Computed values

compound  symmetry  method  remark  calculated band-gap energy [eV]  experiment
PmS2  P21/c, monoclinic  DFT-r2SCAN  4f levels left out  0.63  -
Be2Te3Zn  Cc, monoclinic  DFT-HSE06  -  2.75  -
Mg3Ta2O8  I41/a  G0W0 with spin-orbit coupling  -  6.69  -
delafossite CuO2Rh  R-3m, rhombohedral  DD-r2SCANH with spin-orbit coupling  -  1.91  optical gap = 1.9 eV (roughly, at an unstated temperature, by diffuse reflectance, on a powder)
CsH2RbS2  I4/m, tetragonal  DD-r2SCANH with spin-orbit coupling  -  5.96  -
BiNa3O4  P2/c, monoclinic  DFT-HSE06  -  2.71  band gap = 2.61 eV (monoclinic, powder)
B2MnO6Sn  R-3, rhombohedral  DFT-HSE06  -  4.07  -
GaNb4Ni  P4/mcc, tetragonal  DFT-r2SCAN  -  0.00  -
Cu2In2MgS5  C2, monoclinic  DFT-HSE06  -  1.56  -
GaPu2  P63/mmc, hexagonal  DFT-r2SCAN  -  0.00  -
BF2O3RaSc  P-62c, hexagonal  an optimally tuned hybrid with spin-orbit coupling  -  8.77  -
GaIn2Te4Tl  I222, orthorhombic  DFT-HSE06  -  0.53  -